Computed values

Ti3Mo2Tc2 (space group I4/mmm) by r2SCAN → mean energy of a set of vacancies 2.51 eV
Na$_2$O$_6$TeTi (space group R3, No. 146) by HSE06 → theoretical least direct gap 4.51 eV
wurtzite SZn (space group P6$_3$mc, No. 186) by r2SCAN+rVV10 → bulk modulus 81 GPa; vs measured: bulk modulus = 76 GPa (single crystal)
Cu3In2Sn (space group P6/mmm) by r2SCAN → volume 18.5 Å³/atom
Ba$_3$O$_4$Tl$_2$ (space group R-3m, No. 166) by r2SCAN → bulk modulus 36 GPa
S$_3$Se$_4$Ta$_4$Te (space group R3m, No. 160) by r2SCAN+D4 → shear modulus 24 GPa, Young's modulus 59 GPa
CuMg30InV16O72 (space group P3) by r2SCAN → energy of formation -2.73 eV/atom
Ca2TaSbO7 (space group C2/m), ion: O, by: vacancy, directions: 1 by r2SCAN (on a learned potential's structures, which DFT didn't relax again where its forces were small, with any size correction from that potential's own relaxations) (remark: here with no correction for the supercell's size) → migration barrier for O by vacancies along the easiest path 3.64 eV
(11-2)-oriented OSb$_6$Se$_2$Sn$_9$ surface (space group P1, No. 1) by r2SCAN → surface energy 0.34 J/m2
BiCaO$_6$Sb (space group P312, No. 149) by r2SCAN+rVV10 → density 6.20 g/cm³, energy above competing phases 50 meV/atom, cohesive energy 4.53 eV/atom
KO$_8$Ti$_5$ (space group Cm, No. 8) by r2SCAN → largest atomic moment 0.65 μB, magnetisation 0.14 T, size of the spin polarisation at Fermi level 97 %
BNi$_4$Sr (space group P6/mmm, No. 191) by r2SCAN → bulk modulus 137 GPa
Cd$_2$Pd$_5$Th (space group P4/mmm, No. 123) by r2SCAN → shear modulus 49 GPa, Young's modulus 130 GPa
O$_2$TeY$_2$ (space group Amm2, No. 38) by r2SCAN → volume 20.4 Å³/atom
Mo$_3$Ta$_2$W$_4$ (space group P4/nmm, No. 129) by r2SCAN → energy of formation -0.13 eV/atom
CdGeIn$_2$N$_4$ (space group I-42m, No. 121) by the study of doping limits (r2SCAN+rVV10, against HSE06's band edges) → p-type doping limit above the valence-band top 2.08 eV, n-type doping limit below the conduction-band bottom -1.84 eV
Li7AgCo8C32O32 (space group R3m) by r2SCAN → energy above competing phases 348 meV/atom
Li$_2$Mo$_3$Se$_4$ (space group P1, No. 1) by r2SCAN → bulk modulus 61 GPa
Co$_2$Pt$_3$ (space group I4/mmm, No. 139) by r2SCAN → largest atomic moment 2.24 μB, magnetisation 0.89 T, size of the spin polarisation at Fermi level 53 %, lead of parallel spins over the best other order 14.9 meV per magnetic atom
Cl$_3$PbTl (space group Pnma, No. 62) by r2SCAN → density 5.37 g/cm³, energy above competing phases 20 meV/atom, cohesive energy 3.07 eV/atom
Al$_9$O$_{14}$ (space group C2/m, No. 12) by r2SCAN → theoretical band gap 0.00 eV
CdSe$_3$Zn$_2$ (space group Cc, No. 9) by DD-RSH-CAM with spin-orbit coupling → theoretical excess of the least direct gap over the band gap by DD-RSH-CAM 0.00 eV
TmYBi2 (space group P-3m1) by r2SCAN → volume 31.7 Å³/atom
Al$_8$As$_6$S$_3$ (space group Cmc2$_1$, No. 36), Ge substitutional on As (GeAs) by the study of a defect (r2SCAN+rVV10, against HSE06's band edges, with one trapped carrier's self-interaction removed) → defect's formation energy in mid-gap, under the growth that favours it 0.62 eV